Compound  Symmetry  observed  Method  Cell volume per atom [Å3/atom]
WAg3  Pmmm  -  hybrid DFT (HSE06)  17
In3GaNAs3  Cm  -  PET-OMAD-S (machine-learned potential)  23
wurtzite ZnS  P63mc  volume 19.81 Å³/atom (diffraction)  DFT (r2SCAN)  20
trigonal ZrMn₂S₆  P-3m1, trigonal  -  rVV10  20